Simulation summary

NaNbS2 (P63/mmc)
functional: DFT (PBE)
lattice parameter along the a axis: 3.419 Å
unit-cell edge length c: 14.26 Å
ρ_calc: 4.140 g/cm³
average distance from each atom to its closest neighbor: 2.589 Å
smallest first-neighbour distance of sulfur: 2.512 Å
distance from sulfur to the furthest atom in its first coordination sphere: 2.512 Å
experimental value: a = 3.366, c = 14.52 Å (diffraction)